rhombohedral MgCrV₃S₈ (space group No. 160) | r²SCAN | site moments (Cr) 2.76 μB | site moments (V) 1.34 μB
orthorhombic Cd₂ZnS₃ (space group No. 44) | r²SCAN | bulk over shear modulus 3.03 | longitudinal sound speed 4.54 km/s | transverse sound speed 2.17 km/s | mean sound speed 2.44 km/s | Debye temperature 255 K | minimum lattice thermal conductivity 0.61 W/(m K)
orthorhombic SnS (space group No. 19) | r²SCAN+rVV10 | volume 25 Å³ per atom [lab value: SnS (Pnma): volume = 24.19 Å³/atom (diffraction)]
CsK3ZnSb2 (space group P63/mmc) | r²SCAN+rVV10 | nearest neighbours (Zn–Sb) 2.48 Å | nearest neighbours (K–Sb) 3.52 Å | nearest neighbours (Cs–Zn) 3.54 Å | nearest neighbours (K–K) 3.90 Å
tetragonal Rb₂NaZn₂F₇ (space group No. 139) | r²SCAN | electrons per atom (filled shells, Rb 4p) 6.0 | band centre from the valence band top (filled shells, Rb 4p) -8.42 eV | electrons per atom (filled shells, Zn 3d) 10 | band centre from the valence band top (filled shells, Zn 3d) -3.19 eV | electrons per atom (filled shells, F 2p) 5.8 | band centre from the valence band top (filled shells, F 2p) -2.57 eV
orthorhombic BaCuF₄ (space group No. 36) | HSE | calculated least direct gap 4.52 eV
cubic Tl₂NiInF₆ (space group No. 225) | r²SCAN+U | effective density of valence states at 300 K 1.6e+20 per cm³
hexagonal Ti₃SiN₂ (space group No. 194) | HSE | calculated band gap 0.0 eV